Calculated properties

Formula, Symmetry, System, Method, Calculated band gap E_g [eV], measured
Cs3Sb2Br9, P-3m1, -, DFT-PBEsol, 1.74, "optical gap = 2.31 eV (layered vacancy-ordered perovskite, powder, UV-vis reflectance)"
GeSb2Se2Te2, "R3m, no. 160", -, r²SCANh, 0.60, -
NbTaLuLaO8, "P2, no. 3", -, hybrid DFT (HSE06), 5.03, -
Sb2Se2Te, "R-3m, no. 166", "two-dimensional structure, 1L", revPBE+D3(BJ), 0.93, -
Ir5Ru, "C2/m, no. 12", "(100) slab, slab thickness = 6.6 Å", DFT (LDA), 0.00, -
Ti2ZrHfO8, "P1, no. 1", -, GW (G₀W₀@PBE), 4.63, -
Fe2Co5, -, "(100) film, about 8 Å thick ({310} on the underlying cubic axes), with Mn for the outermost Fe", DFT-PBE, 0.00, -
Si2N2O, "Cmc21, no. 36", "(010) slab, slab thickness = 8.2 Å", DFT-PBE, 3.21, -
InScN2, "I41/amd, no. 141", "(001) slab, slab thickness = 6.8 Å", LAK, 0.59, -
MoWO5, "Amm2, no. 38", "(010) slab, slab thickness = 5.6 Å", DFT-PBEsol, 0.00, -
orthorhombic TaLaO4, -, -, hybrid DFT (HSE06), 4.97, -
Ti2VHfSi8, "Cm, no. 8", -, revPBE, 0.00, -